Computed values

Compound; Symmetry; Case; Theory; Remark; Result; observed
TaOI2; C2/m, no. 12; Cl_{O} center, atomic chemical potentials pinned by the products of host decomposition; r2SCAN+rVV10 with HSE06 band edges; further charges may be stable; formation energy with Fermi level at valence band top (charge +1) 0.84 eV; -
Ni5PdPt6; Cmmm, no. 65; -; r2SCAN with spin–orbit coupling; -; "orbital moments (spins along c, Pd) 0.016 μB; orbital moments (spins along a, Pd) -0.017 μB"; -
spinel ZnCo2O4; -; at the r2SCAN+U geometry; G₀W₀@r2SCAN, plus r2SCAN's shift by spin-orbit coupling; -; calculated band gap 2.57 eV; ZnCo2O4 (Fd-3m): band gap 1.3 eV (film, x-ray photoemission and absorption with optical spectroscopy)
FrUS2; P63/mmc, no. 194; -; r2SCAN+rVV10; -; "nearest neighbours (U–S) 2.83 Å; nearest neighbours (Fr–S) 3.54 Å"; -